DFT results

Zr$_{2}$InN$_{3}$ (space group Immm, No. 71) | GGA-PBE | volume 12.6 Å³/atom
InGaSSe (space group R3m, No. 160) | PET-OMat-S+D3(BJ) (machine-learned potential) | volume 25.1 Å³/atom
YNiAl (space group P$\bar{6}$2m, No. 189) | r²SCAN | volume 18.0 Å³/atom
SnI$_{2}$ (space group P$\bar{3}$m1, No. 164) | SevenNet-l3i5+D3(BJ) (machine-learned potential) | volume 40.2 Å³/atom
InGaNAs (space group P3m1, No. 156) | PET-OMAD-S (machine-learned potential) | volume 18.9 Å³/atom
hcp Ag | r²SCAN | volume 17.4 Å³/atom [lab value: volume = 17.81 Å³/atom (diffraction)]
InAlO$_{3}$ (space group Cm, No. 8) | GGA-PBE | volume 11.6 Å³/atom
orthorhombic NiGe (space group Pnma, No. 62) | PET-OMat-S (machine-learned potential) | volume 13.6 Å³/atom [lab value: volume = 13.40 Å³/atom (diffraction)]
TiMoN (space group I4$_{1}$md, No. 109) | GGA-PBEsol | volume 11.8 Å³/atom
VOF (space group Pmmn, No. 59) | PBE+D3(BJ) | volume 11.2 Å³/atom
Hf$_{2}$Zr$_{3}$N$_{5}$ (space group Immm, No. 71) | revPBE | volume 12.2 Å³/atom
Sc6In2CN (space group Fm-3m) | PET-OMAD-S (machine-learned potential) | volume 17.7 Å³/atom
ZnWO$_{4}$ (space group P2/c, No. 13) | PET-OMAD-S (machine-learned potential) | volume 10.9 Å³/atom [lab value: volume = 11.07 Å³/atom (293 K, diffraction)]
B1 SiC | DFT-LDA | volume 8.1 Å³/atom [lab value: SiC (24-layer polytype, R3m): volume = 10.37 Å³/atom (diffraction)]
CuInGe$_{2}$O$_{6}$ (space group R3, No. 146) | MACE-MPA-0 (machine-learned potential) | volume 11.2 Å³/atom
Sn$_{3}$SiO$_{8}$ (space group C2/m, No. 12) | WC | volume 11.2 Å³/atom